We ran r2SCAN meta-GGA on the (010) surface of La₃Ge₂Si [Cmcm] (remark: on (010), next to La and Si) and found that its barrier to splitting adsorbed N2 in r2SCAN is 0.38 eV, its transition-state energy for splitting N2 in r2SCAN is -0.71 eV and its energy of N2's fragments side by side in r2SCAN is -2.69 eV.
We ran r2SCAN+rVV10 on the (0001) surface of Rb₂BaO₂ [R-3m] and found that its semilocal ionisation energy is 1.20 eV and its semilocal electron affinity is 0.03 eV.
When the (2-1-13) surface of LiZr2N3 [P3112] is calculated with r2SCAN meta-GGA, the surface energy is 1.4 J/m².
When the (100) surface of MgTi3N [Pm-3m] is calculated with r2SCAN meta-GGA (remark: on the MgTi side of (100), next to Mg and Ti), the energy of H2O's fragments side by side in r2SCAN is -2.55 eV.
We ran r2SCAN meta-GGA on the (10-12) surface of PbMgTeO₆ [P-31c] and found that its adsorption energy of H on an anion is -2.40 eV.
When the (100) surface of RaZnAlSbTe2 [P2221] is calculated with r2SCAN+rVV10, the semilocal ionisation energy is 4.38 eV and the semilocal electron affinity is 3.29 eV.
We ran r2SCAN meta-GGA on ScMoB₄ [Pbam] and found that its volume is 10 Å³ per atom.
When the (102) surface of BeGeB₂N₄ [I-4] is calculated with r2SCAN meta-GGA, the surface energy is 2.3 J/m².
When KHf₃TiN₅ [R3m] is calculated with r2SCAN meta-GGA, the formation energy is -1.7 eV per atom.
When the (0001) surface of MnCo₃NiAl₅ [R3m] is calculated with r2SCAN meta-GGA, the surface energy is 1.8 J/m².
When titanium trialuminide (TiAl₃) [R-3m] is calculated with r2SCAN meta-GGA, the volume is 16 Å³ per atom.
When Ra₄BaO₅ [I4/m] is calculated with r2SCAN+rVV10, the shear modulus is 34 GPa and the Young's modulus is 88 GPa.
We ran HSE06 hybrid DFT on KSr₅Ca₅GdZn₆Bi₁₂ [Cm] and found that its calculated band gap is 0.3 eV.
When CuAlO(AsO4) [P21/m] is calculated with r2SCAN+U+rVV10, the volume is 12 Å³ per atom. As measured, CuAlO(AsO4) (P21/c) has a volume of 12.97 Å³/atom (diffraction).
When calcium stannate (CaSnO₃) [R-3] is calculated with HSE06 hybrid DFT, the calculated band gap is 4.8 eV. In experiments on CaSnO3 (R-3), the band gap is 4.4 eV (powder, optical absorption).
We ran HSE06 hybrid DFT on BaBeGeO₄ [P2₁/c] and found that its calculated band gap is 5.9 eV.